DFT results

At the GGA-PBE level, In2Ga4As5Sb (P3m1) shows a V/N of 27.3 Å3/atom. At the GGA-PBE level, CuLaNCl (R3m) (under 1.5 GPa pressure) shows a V/N of 22.9 Å3/atom. At the rigid-ion Morse (force field) level, Si2GeO6 (C2) ([100] axis strained uniaxially by -1.5%) shows a V/N of 13.6 Å3/atom. At the r2SCAN+rVV10 level, krieselite (Al2GeO4F2) shows an electron effective mass m* of 0.45 m_e. According to r2SCAN meta-GGA, CaC2-type LaC2 (remark: without LO-TO splitting) has a highest optical phonon frequency at Γ of 1690 cm-1. According to RPBE, TaLuO4 (Pc) has an orientationally averaged effective hole mass (harmonic average) of 2.507 m_e. At the r2SCAN meta-GGA level, VTaO4 (I-4m2) (spins ferromagnetic) (remark: doubtful: it includes the strain energy of another functional's geometry) shows an E_form of -2.90 eV per atom. According to PET-OMat-S (machine-learned potential), Ba2SmCu3O7 (Pmmm) (-1% biaxial strain in the (001) plane) has an E_strain of 2.358 meV atom⁻¹ and a direction-averaged in-plane stress σ_ip (positive for tension) of -2.763 GPa. At the PET-OMat-S (machine-learned potential) level, CrMo4Zr3N8 (P3m1) ([0001] axis strained uniaxially by -0.8%) shows a V/N of 10.8 Å3/atom. According to GGA-PBEsol, ordered AgCl0.8Br0.2 (C2/m) (under biaxial strain of -3% in the (001) plane) has a calculated lowest direct bandgap of 0.817 eV. According to PBE+D3(BJ), BiSbSeTe2 (Cm) (+3% biaxial strain parallel to (001), zero out-of-plane strain) has a ⟨d_NN⟩ of 2.995 Å, a minimum distance from Se to its nearest neighbors of 2.870 Å and a longest Se bond length in the first coordination shell of 3.139 Å. According to GGA-PBEsol, BaSb2 (P2_1/m) ([010] axis strained uniaxially by +3%) (remark: doubtful) has a density of states within about 0.2 eV of the Fermi energy of 0.183 states/eV per atom. At the GGA-PBE level, Rb2P3 (Fmmm) (on the lattice of Rb2As3) shows a Debye characteristic temperature from elastic data of 147.6 K. According to GW (G₀W₀@PBE), wurtzite CdS (under biaxial strain of +2.4% in the (0001) plane) has a calculated VBM–CBM gap of 1.95 eV. Experiment gives unstrained CdS (hexagonal, P63mc) a band gap of 2.42 eV. According to GGA-PBEsol, LaP5 (P2_1/m) (under biaxial strain of -1.5% in the (001) plane) (remark: doubtful: this method may have relaxed the cell to another structure than the given one) has a calculated VBM–CBM gap of 0.00 eV. At the r2SCAN meta-GGA level, PtRhW6 (P4/mmm) (under biaxial strain of +1% in the (001) plane) shows an a-axis lattice constant of 4.000 Å, a unit-cell edge length c of 7.815 Å, a crystal density of 18.61 g/cm3, a ⟨d_NN⟩ of 2.790 Å, a minimum distance from W to its nearest neighbors of 2.784 Å and a longest W bond length in the first coordination shell of 2.828 Å. At the PBE+D4 level, AlGa4AsPSb3 (Cm) ([001] axis strained uniaxially by +1.5%) (remark: doubtful: the gap is so narrow that the bands may be crossed or inverted) shows a calculated lowest direct bandgap of 0.072 eV. According to GGA-PBE, NbYBa2O6 (Fm-3m) has an a-axis lattice constant of 8.504 Å, a crystal density of 5.967 g/cm3, a ⟨d_NN⟩ of 2.231 Å, a minimum distance from Ba to its nearest neighbors of 3.009 Å and a longest Ba bond length in the first coordination shell of 3.009 Å. Measurements on it find a = 8.436 Å and a density of 6.11 g/cm³. At the GGA-PBEsol level, NbMoO5 (Amm2) (on the lattice of VMoO5) shows a magnetization M of 0.07 μB/atom. According to PET-OMat-S (machine-learned potential), TaNb3P4 (C2) (+1.5% biaxial strain in the (001) plane) (remark: without LO-TO splitting) has a highest optical phonon frequency at Γ of 379 cm-1. At the DFT-LDA level, wurtzite GaAs (P63mc) shows a ⟨d_NN⟩ of 2.423 Å, an a-axis lattice constant of 3.948 Å, a unit-cell edge length c of 6.509 Å and an average distance from the Ga site to its 4 nearest neighbors of 2.426 Å. When it is measured, a = 3.989, c = 6.564 Å (powder). According to GGA-PBEsol, Co3Hf3Ge2Si (P-62m) has a density of states within about 0.2 eV of the Fermi energy of 0.701 states/eV per atom and a spin polarization ratio near the Fermi energy of 0.83 %. At the PBE+D3(BJ) level, ZnK4P2 (R-3m) shows a calculated VBM–CBM gap of 0.95 eV. According to DFT-LDA, TiAsCl (P3m1) (remark: doubtful) has an electron effective mass m* of 4.00 m_e. According to MACE-MPA-0 (machine-learned potential), Cr4MgS8 (R3m) (remark: doubtful) has a V/N of 18.7 Å3/atom. At the GGA-PBEsol level, WHfSi4 (P2/c) shows a density of states within about 0.4 eV of the Fermi energy of 0.307 states/eV per atom. According to GGA-PBEsol, NbLi2SbSe6 (R-3) has a density of states within about 0.2 eV of the Fermi energy of 0.522 states/eV per atom. According to GGA-PBE, Hf3CN2 (C2/m) (C2/m configuration, 39% heteroatomic pairs) has a calculated VBM–CBM gap of 0.00 eV. At the GGA-PBEsol level, Ir2TiHfSi4 (Pm) shows a V/N of 14.5 Å3/atom. At the GGA-PBE level, Hf2SiO (R-3m) shows an E_form of -1.24 eV per atom. According to WC, wurtzite LiF (P63mc) (+2% biaxial strain in the (11-20) plane) has an E_strain of 1.348 meV atom⁻¹ and a direction-averaged in-plane stress σ_ip (positive for tension) of 1.365 GPa. At the r2SCAN+D3(BJ) level, ZrTaSnSe6 (P3m1) (+1% uniaxial strain along [11-20]) shows an a-axis lattice constant of 3.705 Å, a unit-cell edge length c of 18.57 Å, a crystal density of 6.465 g/cm3, a ⟨d_NN⟩ of 2.660 Å, a minimum distance from Ta to its nearest neighbors of 2.632 Å and a longest Ta bond length in the first coordination shell of 2.640 Å.